At the PBE+D3(BJ) level, trigonal Al3Cu2(10-10) in P-3m1, #164 (3.6 Å film) shows a calculated VBM–CBM gap of 0.00 eV.

At the PBEsol level, MgCd3Cu8 in P-4m2 shows a formation energy per atom of -0.04 eV/atom.

At the PBEsol level, SrAg4Au in P-6m2 shows a density of states within about 0.4 eV of the Fermi energy of 0.355 states/eV per atom and an alloy formation enthalpy from the P6/mmm parent compounds SrAg5 and SrAu5 of -29.94 meV per atom.

According to PET-OMat-S (machine-learned potential), Co in Fm-3m has a volume of 10.9 Å³ per atom. In experiments on it, the volume is 11.17 Å³/atom (diffraction).

According to SevenNet-l3i5 (machine-learned potential), Zr2Lu2O7 pyrochlore has a bulk modulus K of 166 GPa.

According to PBEsol, a substitutional tin impurity at the mercury site (Sn_{Hg}) in orthorhombic HgMg2 in Pnma, #62 (1 in 8) has a unit-cell parameter a of 6.249 Å, a b-axis length of 4.572 Å, a c-axis length of 8.853 Å, an average distance from the impurity site to the 10 nearest atoms of 3.052 Å and a relative change in volume per atom of 1.934 %.

At the PBEsol level, MgAlPO5 in P21/c shows a volume of 12.5 Å³ per atom.

According to PBEsol, the (110) surface of PbSnTe2 in P4/mmm (9.6 Å film) has a specific surface energy of 0.28 J/m².

At the PBE+D3(BJ) level, Ti2S3Se in Cm shows a formation energy per atom of -1.21 eV/atom.

At the SevenNet-0 (machine-learned potential) level, Si2P2S in Cmc21 (remark: without LO-TO splitting) shows a highest-frequency Γ mode without LO–TO splitting of 428 cm^-1.

According to PBE, monoclinic ordered CoGe0.5Si0.5(001) in P2_1, #4 (4.6 Å film) has a specific surface energy of 1.77 J/m².

At the PET-MAD-S 1.6 (machine-learned potential) level, cubic HgCdCs2Cl6 in Fm-3m, #225 shows a bulk modulus K of 33 GPa.